## AgZn2InTe4 (space group I-42m, no. 121)
r2SCAN+rVV10 results
remark: without LO-TO splitting
highest-frequency Γ mode without LO–TO splitting: 181 1/cm

## ScMoO4 (space group P-1)
r2SCAN+rVV10 results
remark: without LO-TO splitting
highest-frequency Γ mode without LO–TO splitting: 835 1/cm

## InSn2I5 (space group I4/mcm, no. 140)
r2SCAN+rVV10 results
remark: without LO-TO splitting
highest-frequency Γ mode without LO–TO splitting: 137 1/cm

## Na2O2 (space group P42/mnm, no. 136)
r2SCAN+rVV10 results
remark: without LO-TO splitting
highest-frequency Γ mode without LO–TO splitting: 903 1/cm
measured: Na2O2 (P-62m): highest zone-centre phonon 793 cm⁻¹ (powder, Raman spectroscopy)

## Ba(SCN)2 (space group C2/c, no. 15)
r2SCAN results
remark: without LO-TO splitting
highest-frequency Γ mode without LO–TO splitting: 2098 1/cm

## Li3ClF6 (space group C2/m)
HSE06 results
remark: without LO-TO splitting
highest-frequency Γ mode without LO–TO splitting: 653 1/cm

## ZrV2O7 (space group Pnnm, no. 58)
r2SCAN results
remark: without LO-TO splitting
highest-frequency Γ mode without LO–TO splitting: 1052 1/cm
measured: ZrV2O7 (Pa-3): highest zone-centre phonon 1023 cm⁻¹ (powder, 295 K, Raman)

## orthorhombic PdS2
r2SCAN results
remark: without LO-TO splitting
highest-frequency Γ mode without LO–TO splitting: 475 1/cm
measured: PdS2 (Pbca): highest zone-centre phonon 482 cm⁻¹ (film, 10 nm, polarized Raman)

## KNa2PO4 (space group P21/m)
r2SCAN+rVV10 results
remark: without LO-TO splitting
highest-frequency Γ mode without LO–TO splitting: 1076 1/cm

## NbO2(OCN) (space group P21, no. 4)
r2SCAN+rVV10 results
remark: without LO-TO splitting
highest-frequency Γ mode without LO–TO splitting: 2332 1/cm

## K3NaAu2P2 (space group P21/m, no. 11)
r2SCAN+rVV10 results
remark: without LO-TO splitting
highest-frequency Γ mode without LO–TO splitting: 331 1/cm

## K2Al2Sb2O7 (space group P-3m1, no. 164)
r2SCAN results
remark: without LO-TO splitting
highest-frequency Γ mode without LO–TO splitting: 1001 1/cm

## PdPtP4 (space group P21/c, no. 14)
r2SCAN results
remark: without LO-TO splitting
highest-frequency Γ mode without LO–TO splitting: 500 1/cm

## HfTi2S6 (space group C2/m, no. 12)
r2SCAN results
remark: without LO-TO splitting
highest-frequency Γ mode without LO–TO splitting: 376 1/cm

## NaLa5Ti5O18 (space group R3, no. 146)
r2SCAN results
remark: without LO-TO splitting
highest-frequency Γ mode without LO–TO splitting: 805 1/cm

## Zn2P2Se6 (space group C2/m, no. 12)
r2SCAN+rVV10 results
remark: without LO-TO splitting
highest-frequency Γ mode without LO–TO splitting: 483 1/cm

## KB2F7 (space group P1, no. 1)
r2SCAN+rVV10 results
remark: without LO-TO splitting
highest-frequency Γ mode without LO–TO splitting: 1261 1/cm

## Pr4O4Se3 (space group Amm2)
r2SCAN results
remark: without LO-TO splitting
highest-frequency Γ mode without LO–TO splitting: 498 1/cm

## LiBa2CuP2 (space group Pnma, no. 62)
r2SCAN results
remark: without LO-TO splitting
highest-frequency Γ mode without LO–TO splitting: 376 1/cm

## HfSiO4 (space group I41/amd)
HSE06 results
remark: without LO-TO splitting
highest-frequency Γ mode without LO–TO splitting: 1030 1/cm
measured: highest zone-centre phonon 1018 cm⁻¹ (Raman spectroscopy)

## TlBi(IO3)4 (space group P21212)
r2SCAN+rVV10 results
remark: without LO-TO splitting
highest-frequency Γ mode without LO–TO splitting: 794 1/cm

## KOCN (space group R3m)
r2SCAN results
remark: without LO-TO splitting
highest-frequency Γ mode without LO–TO splitting: 2231 1/cm

## orthorhombic perovskite NaTaO3 (space group Pnma, no. 62)
r2SCAN results
remark: without LO-TO splitting
highest-frequency Γ mode without LO–TO splitting: 948 1/cm

## Na3PO4 (space group Pmn21, no. 31)
r2SCAN results
remark: without LO-TO splitting
highest-frequency Γ mode without LO–TO splitting: 1041 1/cm